Computed values

Within GGA-PBEsol, Sr₃P₄ (Fdd2, no. 43) (+4.5% uniaxial strain along [001]) is found to have a calculated band gap of 0.80 eV. A 2D form of InScSTe₂ was studied in HSE, where its calculated band gap equals 0.84 eV. Within PBEsol+D3(BJ), CdGeI4 (Pm) is found to have a calculated band gap of 1.75 eV. Within LDA (VWN), a 2D form of GeSb₂Se₂Te₂ (remark: doubtful: the gap is so narrow that the bands may be crossed or inverted) is found to have a calculated band gap of 0.12 eV. As measured, unstrained Ga0.5In0.5Sb (alloy, F-43m) has a band gap of 0.34 eV. Within RPBE, CuAu-ordered InGaSb₂ (+2% biaxial strain in the (001) plane) is found to have a calculated band gap of 0.00 eV. Within LDA (VWN), CuInF₄ (C2/m, no. 12) (remark: doubtful: the gap is so narrow that the bands may be crossed or inverted) is found to have a calculated band gap of 0.10 eV. YAgSTe (Pmm2, no. 25) (+1% biaxial strain in the (001) plane) was studied in GLLB-SC, where its calculated band gap equals 1.03 eV. When GaSb (F-43m) is measured, the band gap is 0.67 eV. GaSb-I was studied in r²SCAN, where its calculated band gap equals 0.48 eV. In₂AsP (P3m1, no. 156) was studied in r²SCAN, where its calculated band gap equals 0.53 eV. Ru₃C (Cmcm, no. 63) (at 6 GPa) was studied in LDA (VWN), where its calculated band gap equals 0.00 eV. In the lab, SnO2 (rutile, P42/mnm) shows a band gap of 3.5 eV. Within HSEsol, SnO₂ (Pbca, no. 61) is found to have a calculated band gap of 2.53 eV. Hf₅CN₄ (I4/m, no. 87) (on the lattice of Ti5CN4) was studied in GGA-PBEsol, where its calculated band gap equals 0.00 eV. Within TPSS, Fe2P-type BaCl₂ is found to have a calculated band gap of 4.84 eV. Ba₂RuTaO₆ (P4/mmm, no. 123) was studied in HSE03, where its calculated band gap equals 0.00 eV. KScHf₂O₆ (Amm2, no. 38) was studied in r²SCAN, where its calculated band gap equals 3.92 eV. Within GGA-PBE, WNb2 (P-3m1) (+0.5% biaxial strain in the (0001) plane) is found to have a calculated band gap of 0.00 eV.